Computed values

compound, symmetry, system, method, result, experimental value
Ba4SrAu2O8, I4/mmm, -, r2SCAN+D4, formation energy from the elements -2.14 eV/atom, -
CaSnCl₄, "C2/m, #12", -, r2SCAN+rVV10, average volume per atom 28.6 Å3/atom, -
MgLa₂Al₇, "P4̄m2, #115", -, LDA, average volume per atom 20.9 Å3/atom, -
K₂WO₄, "I4̄2m, #121", -, MACE-MPA-0 (machine-learned potential), lowest zone-centre optic mode frequency (negative when imaginary) 74.26 cm^-1, -
SrLa₂AlC, "P4/mmm, #123", -, OFR2, N(E) within ~0.2 eV of EF 1.165 states/eV per atom, -
rock-salt ScSe, -, biaxially strained by +2% in the (001) plane, MACE-MPA-0 (machine-learned potential), average volume per atom 21.1 Å3/atom, unstrained ScSe (Fm-3m): volume 20.09 Å³/atom (diffraction)
Sn₄Ge₃PbSi₂, "R3m, #160", -, r2SCAN, average volume per atom 28.8 Å3/atom, -
Bi₂OTe₂, "Cmc2₁, #36", -, PBEsol+D3(BJ), electron effective mass 0.19 mₑ, -